According to LDA, cubic TiScBa2O6 (Fm-3m, #225) has a minimum optical phonon frequency ω_min at the Γ point (imaginary modes negative) of 121.5 cm^-1. According to PBEsol, trigonal SnPb5S4Se2 (P-3m1, #164) (+2.4% biaxial strain in the (11-20) plane) has a minimum optical phonon frequency ω_min at the Γ point (imaginary modes negative) of -48.93 cm^-1. At the LDA level, 2H-copper(I) aluminate (P63/mmc, #194) (-3% uniaxial strain along [1-100]) shows an elastic strain energy of 8.460 meV atom⁻¹ and a stress along the uniaxial loading direction (positive for tension) of -9.166 GPa. According to PBEsol, hexagonal AlB2N3 (P63mc, #186) (-1% biaxial strain in the (0001) plane) has a minimum optical phonon frequency ω_min at the Γ point (imaginary modes negative) of 117.5 cm^-1, a mean phonon thermal conductivity κ_ph at a temperature of 300 K of 133.5 W/(m K), a 300 K lattice thermal conductivity (LTC) transverse to the c axis of 160.5 W/(m K), a lattice contribution to the c-axis thermal conductivity at room temperature of 79.35 W/(m K) and a mean κ_lat of the monoisotopic crystal at room temperature of 143.6 W/(m K). When PtAs2 (Pa-3) is measured, the volume is 17.70 Å³/atom (diffraction). At the r²SCAN level, PtAs2 (Pa-3) shows a mean atomic volume of 18.1 Å^3/atom. According to PET-OMAD-S (machine-learned potential), Pb2HgSnS4 (Pmm2) has a ΔE_f of -0.40 eV/atom. At the optB88-vdW level, tetragonal Ru2LaSiAs (I4mm, #107) (-1% biaxial strain in the (001) plane) shows a mean atomic volume of 18.4 Å^3/atom. According to MACE-MPA-0 (machine-learned potential), La2CaAl (P4/mmm) has a bulk modulus B of 29 GPa. At the PET-OMat-S (machine-learned potential) level, monoclinic Ca4TeSIBr (P2/m, #10) shows an aggregate shear-wave velocity V_S of 2.071 km/s and a Debye temperature derived from elastic moduli of 221.3 K. According to r2SCAN+D4, monoclinic AuRbCs3I2Cl (Pm, #6) (remark: without LO-TO splitting) has a highest-frequency Γ mode without LO–TO splitting of 109 cm^-1. According to PBEsol, ThTeF2 (Pmmn) (remark: without LO-TO splitting) has a highest-frequency Γ mode without LO–TO splitting of 384 cm^-1. According to PBEsol, triclinic ordered Al0.75Ga0.25O (P1, #1) (+2.4% uniaxial strain along [001]) has an elastic strain energy of 3.315 meV atom⁻¹ and a stress along the uniaxial loading direction (positive for tension) of 2.981 GPa. According to OFR2, cubic PtSi2 (Fm-3m, #225) has a mean atomic volume of 15.9 Å^3/atom. According to r²SCAN, cubic MoLiNa2F6 (Fm-3m, #225) (remark: doubtful) has a direction-averaged hole mass m_h (harmonic mean) of 5.470 m₀. According to r²SCAN, tetragonal RuIrW2 (I4/mmm, #139) (on the lattice of W2IrCo) has a mean nearest-neighbor separation of 2.694 angstrom and an average distance from the Ru site to its 12 nearest neighbors of 2.701 angstrom. According to vdW-DF3-opt2, trigonal Al3N2P (P3m1, #156) has a mean atomic volume of 13.4 Å^3/atom. At the optB88-vdW level, orthorhombic TaW2 (Cmcm, #63) (on the lattice of W2Mo) shows an electronic density of states near the Fermi level (within about 0.2 eV) of 0.389 states/eV per atom. At the HSE06 level, trigonal In3TeIS (P3m1, #156) (remark: doubtful: it includes the strain energy of another functional's geometry) shows a ΔE_f of -0.36 eV/atom. At the PET-OMat-S (machine-learned potential) level, monoclinic Ge3S2BrCl (Cm, #8) shows a ΔE_f of -0.49 eV/atom. At the PBEsol level, ScZr2ZnN (P4/mmm) shows a calculated band gap of 0.00 eV. At the r²SCAN level, monoclinic CdZn2Mg3Cl6 (C2/m, #12) (remark: doubtful: it relaxed to a cell whose proportions differ from the given one's by over 8%) shows a m_e* of 0.14 m₀. At the GAM level, monoclinic aluminium niobate (+3% uniaxial strain along [010]) shows a calculated band gap of 3.45 eV. At the N12 level, orthorhombic AlIn2BAs4 (Amm2, #38) (+0.75% biaxial strain in the (001) plane) (remark: without LO-TO splitting) shows a highest-frequency Γ mode without LO–TO splitting of 522 cm^-1. According to r²SCAN, orthorhombic Al2Ru (Fddd, #70) (+1.5% uniaxial strain along [010]) (remark: without LO-TO splitting) has a highest-frequency Γ mode without LO–TO splitting of 478 cm^-1.